DFT results

According to PET-OMat-S (machine-learned potential), monoclinic ordered CdS0.8Se0.2 (Cm, no. 8) (remark: without LO-TO splitting) has a highest-frequency Γ mode without LO–TO splitting of 276 cm^-1.
According to SevenNet-l3i5 (machine-learned potential), tetragonal CaPd2As2 (I4/mmm, no. 139) (remark: without LO-TO splitting) has a highest-frequency Γ mode without LO–TO splitting of 238 cm^-1.
At the PET-OMat-S (machine-learned potential) level, trigonal HfPb5C3Ge3 (P3m1, no. 156) (remark: without LO-TO splitting) shows a highest-frequency Γ mode without LO–TO splitting of 512 cm^-1.
At the PET-OMat-S (machine-learned potential) level, orthorhombic Ga2AlAs3 (Imm2, no. 44) (-0.8% [010] uniaxial strain) (remark: without LO-TO splitting) shows a highest-frequency Γ mode without LO–TO splitting of 348 cm^-1.
At the PBE level, tetragonal SnWO5 (I4mm, no. 107) (remark: without LO-TO splitting) shows a highest-frequency Γ mode without LO–TO splitting of 990 cm^-1.
At the PBE level, tetragonal Sn2ZrHfO6 (P4/mmm, no. 123) (remark: without LO-TO splitting) shows a highest-frequency Γ mode without LO–TO splitting of 738 cm^-1.
At the PBE+U level, MgZnO2 (P3m1) (+4.5% shear strain between [1-100] and [11-20]) (remark: without LO-TO splitting) shows a highest-frequency Γ mode without LO–TO splitting of 533 cm^-1.
At the r2SCAN level, zinc-blende BP (F-43m) (+1.5% uniaxial strain along [111]) (remark: without LO-TO splitting) shows a highest-frequency Γ mode without LO–TO splitting of 815 cm^-1. In the lab, unstrained BP (zinc blende, F-43m) shows a highest zone-centre phonon of 794 cm⁻¹ (300 K, Raman scattering).